First-principles data

NiAs-type IrSn [P63/mmc] (at 6 GPa) was studied in DFT (LDA), where its N(E) within ~0.2 eV of EF equals 0.371 states/eV per atom and its mean carrier speed at the Fermi energy equals 8.153 10⁵ m/s.
TaCoSn [P-62m] was studied in DFT-PBEsol (remark: doubtful: the average over energy may be far from the value at the Fermi level itself, and can even change the other way), where its N(E) within ~0.2 eV of EF equals 0.721 states/eV per atom.
In experiments on GaAs0.4P0.6 (alloy, F-43m), the band gap is 2.1 eV (300 K). Ga5P3As2 [C2] was studied in hybrid DFT (HSE06), where its calculated energy band gap equals 2.15 eV.
Within LDA (VWN), AuCu [Pm-3m] (-1.2% (001) biaxial strain) is found to have a calculated energy band gap of 0.00 eV.
Within DFT-PBEsol, NiZn2Al [P63/mmc] is found to have an average volume per atom of 13.5 Å^3/atom.
Within DFT (r2SCAN), Ta2Mo3C2N3 [P3m1] is found to have an average volume per atom of 10.6 Å^3/atom.
Within M06-HF, AuGaOS [P21/c] is found to have a strong-absorption onset (α = 10 μm⁻¹) of 9.895 eV, a spectral reflectance at 589 nm of 8.787 %, a refractive index at 589 nm of 1.843, an absorption index k at 589 nm of 0.000, a refractive index at 193 nm of 2.008 and an absorption index k at 193 nm of 0.000.
Cd4LaZn [Pmma] was studied in DFT-PBEsol, where its average volume per atom equals 22.3 Å^3/atom.
Within DFT (r2SCAN), RbInS2 [R-3m] is found to have an elastic tensor component C13 of 27.48 GPa, an elastic tensor component C33 of 87.97 GPa, an elastic tensor component C44 of 25.26 GPa, a νH of 0.286, a longitudinal sound velocity vl (polycrystalline) of 4.324 km s⁻¹ and a S-wave velocity of the polycrystalline material of 2.368 km s⁻¹.
Within DFT-PBEsol, FeHfF6 [R-3] is found to have a net spin moment of 0.50 μB/atom.
MgIn2 [I4/mmm] (+4.5% [110] uniaxial strain) was studied in vdW-DF-cx, where its frequency of the lowest Γ-point optical mode (negative values denote imaginary frequencies) equals 40.27 cm-1.
PdCuSbSeS [Cmc21] was studied in SevenNet-0 (machine-learned potential), where its bulk elastic modulus equals 66 GPa.
Pt3Ni7 [Amm2] was studied in DFT (r2SCAN), where its N(E) within ~0.2 eV of EF equals 1.160 states/eV per atom, its spin polarisation in the vicinity of the Fermi level equals -78.14 % and its maximum spin magnetic moment on a single atom equals 0.871 μ_B.
IrMo4Al5 [P4/mmm] was studied in PET-OMat-S (machine-learned potential) (remark: without LO-TO splitting), where its ω_max(Γ) equals 358 cm-1.
Mn3AuN [P-4m2] (+3% (110) biaxial strain) was studied in DFT (r2SCAN), where its spectral reflectance at 589 nm equals 47.95 %, its refractive index at 589 nm equals 2.453, its refractive index at 193 nm equals 1.635 and its absorption index k at 193 nm equals 1.889.
Experiment gives unstrained Sr2MgH6 (P-3m1) a = 5.561, c = 4.171 Å (293 K, powder diffraction). Within hybrid DFT (HSE06), Sr2MgH6 [P-3m1] (+2% uniaxial strain along [11-20]) is found to have a unit-cell edge length a of 5.485 angstrom, a lattice constant c of 4.169 angstrom, a D_calc of 3.109 g/cm³, a mean nearest-neighbour distance of 2.084 angstrom, a minimum first-shell distance around H of 1.937 angstrom and a largest H–ligand distance in the first coordination shell of 1.961 angstrom.
Ce2Ru2Al2C [C2/m] was studied in DFT (r2SCAN) (remark: doubtful: it includes the strain energy of another functional's geometry), where its ΔHf equals -0.51 eV atom⁻¹.
Within DFT-PBEsol, Pb3SnSeTe2S [Pmm2] (-1.6% (001) biaxial strain) is found to have an energy relative to the unstrained structure of 4.183 meV atom⁻¹ and a mean in-plane stress σ∥ (positive = tensile) of -1.486 GPa.
SnPb2TeO4Br2 [Amm2] (-2.4% biaxial strain in the (100) plane) was studied in hybrid DFT (HSE06), where its unit-cell edge length a equals 5.599 angstrom, its b-axis lattice constant equals 5.537 angstrom, its lattice constant c equals 12.69 angstrom, its D_calc equals 7.464 g/cm³, its mean nearest-neighbour distance equals 2.364 angstrom and its minimum first-shell distance around Te equals 1.991 angstrom.
Within PET-OMat-S+D3(BJ) (machine-learned potential), SrVI4 [P2/m] (remark: without LO-TO splitting) is found to have an ω_max(Γ) of 188 cm-1.
Within DFT (r2SCAN), MgZnO2 [P3m1] (remark: doubtful) is found to have a directionally averaged hole effective mass (harmonic mean) of 0.860 m₀.
Within MACE-MPA-0 (machine-learned potential), Co3RuNi4Si4 [P-1] (-2% (100) biaxial strain) is found to have an energy relative to the unstrained structure of 8.756 meV atom⁻¹ and a mean in-plane stress σ∥ (positive = tensile) of -6.202 GPa.
Within r2SCAN+D3(BJ), SiCl3 [R-3] (-2.4% (0001) biaxial strain) is found to have an electron effective mass m* of 1.34 m₀.
α-strontium metasilicate was studied in DFT-PBEsol (remark: doubtful), where its directionally averaged hole effective mass (harmonic mean) equals 3.853 m₀.
Experimentally, Sb2SeTe2 (R-3m) has a band gap of 0.34 eV (296 K, optical transmission). tetradymite-type Sb2SeTe2 [R-3m] was studied in hybrid DFT (HSE06), where its calculated energy band gap equals 0.20 eV.
ScAuTe2 [R-3m] (constrained to the ScInTe2 lattice) was studied in hybrid DFT (HSE06), where its N(E) within ~0.2 eV of EF equals 0.053 states/eV per atom.
Within HISS, C22H8S6 [P-1] (under 0.5 GPa pressure) is found to have a calculated energy band gap of 1.38 eV.
Ti2V2Cu3 [P3m1] was studied in HISS, where its N(E) within ~0.2 eV of EF equals 0.561 states/eV per atom.
ReB3 (rhenium triboride) [R-3m] (+1.5% (0001) biaxial strain) was studied in SCAN+rVV10, where its N(E) within ~0.2 eV of EF equals 0.322 states/eV per atom, its energy relative to the unstrained structure equals 6.162 meV atom⁻¹ and its mean in-plane stress σ∥ (positive = tensile) equals 7.322 GPa.
Ga4SiC4 [P63mc] was studied in DFT (r2SCAN), where its D_calc equals 5.497 g/cm³, its mean nearest-neighbour distance equals 1.968 angstrom, its unit-cell edge length a equals 3.304 angstrom, its lattice constant c equals 22.70 angstrom and its mean first-shell distance at the Ga site equals 2.075 angstrom.
NiW [Pm-3m] (constrained to the NiMn lattice) was studied in SCAN+rVV10, where its net spin moment equals 0.01 μB/atom.
AuBiF6 [Fm-3m] was studied in DFT (r2SCAN) (remark: doubtful), where its mean nearest-neighbour distance equals 2.145 angstrom and its Bi-site bond length averaged over the 6 nearest neighbours equals 2.192 angstrom.